Simulation summary

When rock-salt LiCl [Fm-3m, #225] is calculated with DFT-LDA (remark: without LO-TO splitting), the highest zone-center phonon is 230 cm-1. As measured, LiCl (Fm-3m) has a highest zone-centre phonon of 201 cm⁻¹ (film, far-infrared transmission). When antifluorite Li2Se [Fm-3m, #225] is calculated with GGA-PBEsol, the volume is 17.5 Å³/atom. Experiment gives it a volume of 18.05 Å³/atom (diffraction). We ran GGA-PBEsol on cubic K3Bi (at 1 GPa) and found that its calculated smallest direct gap is 0.459 eV. We ran LDA (VWN) on antifluorite Li2Te [Fm-3m] (+1.2% uniaxial strain along [111]) and found that its electron effective mass is 0.35 m_e. We ran PBEsol+D3(BJ) on the zinc telluride ZnTe (-0.5% biaxial strain in the (110) plane) and found that its electron effective mass is 0.09 m_e. Experimentally, unstrained ZnTe (cubic (Td), F-43m) has an electron mass of 0.12 m_e (single crystal). We ran GGA-PBEsol on GaBP2 [P3m1] and found that its lattice constant a is 3.487 Å, its lattice constant c is 5.907 Å, its density is 3.804 g/cm³, its mean distance to the nearest neighbour is 2.074 Å, its shortest distance from P to its first shell of neighbours is 1.973 Å and its longest distance from P to its first shell of neighbours is 2.333 Å. When hexagonal La2O3 [P-3m1] (at 6 GPa) is calculated with GGA-PBEsol, the change in volume is -4.595 %. When Na [Im-3m, #229] is calculated with GGA-PBEsol, the density of states within about 0.2 eV of the Fermi level is 0.463 states/eV per atom, the mean Fermi velocity is 10.54 10⁵ m/s, the shear modulus (Hill average) is 2.73 GPa, the Young's modulus (Hill average) is 7.33 GPa, the elastic constant C11 is 8.65 GPa and the elastic constant C12 is 7.31 GPa. As measured, Na (Im-3m) has a shear modulus of 2.53 GPa (bcc, 298 K), a Young's modulus of 6.8 GPa (bcc, 298 K), a C11 of 7.39 GPa (single crystal, 299 K, low reliability) and a C12 of 6.22 GPa (cubic, single crystal, 299 K).